At the r2SCAN+rVV10 level, PbCd₂TiO₆ (R3) shows a formation energy of -1.86 eV per atom.

According to a hybrid's calculation of manganese's light (HSE06 ΔSCF on r2SCAN+U's structure, scaled to measurement), Mg(BF₄)₂ (magnesium tetrafluoroborate) (P-3m1) has an emission energy E_em of Mn²⁺ of 2.38 eV.

According to r²SCAN, UPtAl (P-62m) has a largest atom-resolved magnetic moment of 2.16 μB, a volume magnetization μ_0M of 0.00 T, a magnitude of the spin polarization at the Fermi level of 0.0 % and an E(lowest non-FM order) − E(FM) of -5 meV per magnetic atom. In experiments on it, the ordered moment is 1.16 μB (for U, 2 K, polarized neutron diffraction) and the net moment is 0.46 μB/atom (at a low temperature, from the magnetisation, on a single crystal).

At the r²SCAN level, anticotunnite sodium sulfide shows a calculated energy gap of 2.90 eV.